First-principles data

## Ti2Pd2Zn2InAl (space group P-4m2)
r2SCAN results
density: 7.728 g/cm³
mean distance to the nearest neighbour: 2.675 Å
lattice constant a: 4.412 Å
lattice constant c: 6.414 Å
mean distance from the Zn site to its 13 nearest neighbours: 2.866 Å

## ordered BeHgSe1.5Te0.5 (space group R3m)
rSCAN results
energy of formation: -0.39 eV/atom

## ZrCo3B (space group Pm-3m)
HSE12s results
remark: without LO-TO splitting
top optical phonon: 675 cm-1

## Hf3TaCN3 (space group Pmm2)
PET-OMAD-S (machine-learned potential) results
energy of formation: -1.59 eV/atom

## Ti2Ag (space group I4/mmm), [100] axis strained uniaxially by +1%
LDA results
lowest optical phonon at the zone centre (negative if imaginary): 133.6 cm⁻¹

## TaPdS2 (space group R-3m)
r2SCAN results
resistivity times mean free path, ρλ (in the basal plane): 17.55 10⁻¹⁶ Ω m²
resistivity times mean free path, ρλ (along c): 43.41 10⁻¹⁶ Ω m²

## LaPdZnGa2 (space group I-4m2)
r2SCAN+D3(BJ)-ATM results
energy of formation: -0.70 eV/atom

## InNiF6 (space group R-3)
PET-OMat-S (machine-learned potential) results
bulk modulus: 34 GPa

## Rh3Si (space group I4/mcm)
MS-PBEl results
density of states within about 0.2 eV of the Fermi level: 0.756 states/eV per atom

## LiNiBr4 (space group I-4)
PBEsol results
remark: not the ground state
hole mass (harmonic mean over directions): 1.199 m_e
shear modulus (Hill average): 3.43 GPa
Young's modulus (Hill average): 8.91 GPa
elastic constant C11: 10.60 GPa
elastic constant C12: 3.80 GPa
elastic constant C13: 7.06 GPa

## ordered Cd0.4Zn0.6S0.4Te0.6 (space group R3m), under biaxial strain of +1.6% in the (0001) plane
PBEsol results
remark: without LO-TO splitting
top optical phonon: 308 cm-1

## LiC2HO2 (space group P-1), [100] axis strained uniaxially by -1.5%
r2SCAN results
lattice constant a: 3.271 Å
lattice constant b: 4.937 Å
lattice constant c: 7.486 Å
density: 1.837 g/cm³
mean distance to the nearest neighbour: 1.315 Å
shortest distance from Li to its first shell of neighbours: 1.933 Å
observed: LiC2HO2 (P-1): a = 3.339, b = 4.93, c = 7.474 Å (120 K, X-ray diffraction, on the paper's own axes)

## Li2MgGeSe4 (space group I-4)
r2SCAN results
volume: 24.4 Å³/atom

## MoSi2 (space group Cmcm)
vdW-DF2 results
density of states within about 0.2 eV of the Fermi level: 0.424 states/eV per atom

## Ti2Rh (space group I4/mmm), (001) plane strained biaxially by -3.6%, remaining dimensions unchanged
HSE06 results
remark: doubtful: the average over energy may be far from the value at the Fermi level itself, and can even change the other way
density of states within about 0.2 eV of the Fermi level: 0.310 states/eV per atom

## GaAl2As2Sb (space group I-4m2), at a pressure of 6 GPa
PET-OMat-S (machine-learned potential) results
volume: 23.7 Å³/atom